Computed values

Ba2Bi2O2Se3 (C2/m) by r²SCAN => volume 27.0 Å³ per atom; vs observed: Ba2Bi2O2Se3 (P21/c): volume 26.45 Å³/atom (295 K, diffraction)
In8NP7 (P-4m2) by GGA-PBEsol (remark: without LO-TO splitting) => highest zone-center phonon 449 cm⁻¹
SrCu2In5 (C2/m, monoclinic) by r²SCAN => formation energy -0.26 eV per atom
Hf4AuN2S (P-6m2, hexagonal) by optB88-vdW => volume 15.2 Å³ per atom
In3Ga3AlAs7 (R3m, rhombohedral) by SevenNet-l3i5 (machine-learned potential) => formation energy -0.30 eV per atom
HfZrSi2 (Amm2) by PET-OMAD-S (machine-learned potential) => shear modulus (Hill average) 85.81 GPa, Young's modulus (Hill average) 213.5 GPa, Poisson's ratio (Hill average) 0.244, longitudinal speed of sound in a polycrystal 5.642 km/s, transverse speed of sound in a polycrystal 3.283 km/s, elastic Debye temperature 421.8 K
Pb4SSe2Te (R3m, rhombohedral), at 6 GPa by GGA-PBEsol (remark: without LO-TO splitting) => highest zone-center phonon 220 cm⁻¹
BiIn3Se6 (Pm, monoclinic) by rVV10 => formation energy -0.44 eV per atom
ordered SrMg0.5Zn0.5 (P4mm, tetragonal) by GGA-PBEsol => density of states within about 0.2 eV of the Fermi level 0.814 states/eV per atom, mean Fermi velocity 3.794 10⁵ m/s, shear modulus (Hill average) 10.78 GPa, Young's modulus (Hill average) 27.76 GPa, elastic constant C11 34.94 GPa, elastic constant C12 12.23 GPa
FeB (P-6m2, hexagonal), +1.5% biaxial strain in the (11-20) plane by r²SCAN => strain normal to the (11-20) plane -1.063 %
CsRb2CeCl6 (R3) by GGA-PBEsol => elastic constant C44 5.33 GPa, largest spin moment on one atom 0.975 μB, Poisson's ratio (Hill average) 0.359, longitudinal speed of sound in a polycrystal 2.623 km/s, transverse speed of sound in a polycrystal 1.231 km/s, elastic Debye temperature 122.3 K
NbAsS (Immm, orthorhombic) by rev-vdW-DF2 => computed band gap 0.00 eV
RhCo3Al4 (P4/mmm) by HSE => density of states within about 0.2 eV of the Fermi level 0.216 states/eV per atom, shear modulus (Hill average) 140.5 GPa, Young's modulus (Hill average) 343.7 GPa, elastic constant C11 377.9 GPa, elastic constant C12 120.3 GPa, elastic constant C13 121.3 GPa
CaZn2In (P4/mmm, tetragonal) by HSE (remark: without LO-TO splitting) => highest zone-center phonon 206 cm⁻¹
GaAl2BSb4 (R3m, rhombohedral) by r²SCAN => formation energy 0.02 eV per atom
HfTaNbRu3 (P4mm) by HSE => density of states within about 0.2 eV of the Fermi level 0.729 states/eV per atom
α-PbO2 (Pbcn), +1% uniaxial strain along [100] by GGA-PBEsol (remark: without LO-TO splitting) => highest zone-center phonon 595 cm⁻¹; vs observed: unstrained PbO2 (P42/mnm): highest zone-centre phonon 653 cm⁻¹ (Raman)
CaZnPH (R-3m) by SevenNet-l3i5 (machine-learned potential) => lowest optical phonon at the zone centre (negative if imaginary) 79.81 cm⁻¹
TiZnIn2 (P4/mmm, tetragonal) by HSE => formation energy -0.15 eV per atom
Fr2K2OCl2 (I4/mmm, tetragonal) by HSE => lowest optical phonon at the zone centre (negative if imaginary) 28.53 cm⁻¹
ZrSn2S3Se3 (P3m1, trigonal), -1% biaxial strain in the (0001) plane by TASK => computed band gap 1.05 eV
ordered WS1.5Se0.5 (Imm2, orthorhombic) by PET-OMAD-S (machine-learned potential) => formation energy -0.61 eV per atom
LiTiRhSn (F-43m) by PET-OMAD-S+D3(BJ) (machine-learned potential) => formation energy -0.76 eV per atom
alpha′-Ag3In, -1% uniaxial strain along [111] by HISS (remark: doubtful: the k-mesh, or the interpolation on it, may be too coarse) => lowest optical phonon at the zone centre (negative if imaginary) 95.79 cm⁻¹
Li2Al2SeS3 (C2, monoclinic) by HISS => volume 20.4 Å³ per atom
Cu2GaAlO4 (Pmma) by r²SCAN+D3(BJ)-ATM => volume 10.3 Å³ per atom
BaBiAsB2O7 (R3) by GGA-PBEsol => electron effective mass 0.70 electron masses
Mg2Zn3O5 (I-4m2) by rigid-ion Morse (force field) => lowest optical phonon at the zone centre (negative if imaginary) 98.52 cm⁻¹
AuZrPO5 (C2/c, monoclinic) by HSE => computed smallest direct gap 4.085 eV
herzenbergite (SnS), -2.25% biaxial strain in the (001) plane, other dimensions held by GGA-PBEsol (remark: doubtful: it relaxed to a cell whose proportions differ from the given one's by over 8%) => energy relative to the unstrained cell 8.993 meV/atom, mean in-plane stress, positive in tension -2.710 GPa
In2YSi2 (I4/mmm), on the lattice of Mg2YSi2 by TPSS => density of states within about 0.2 eV of the Fermi level 0.550 states/eV per atom
Cu2InAlSeS3 (P1) by LDA (remark: doubtful: it includes the strain energy of another functional's geometry) => formation energy -0.69 eV per atom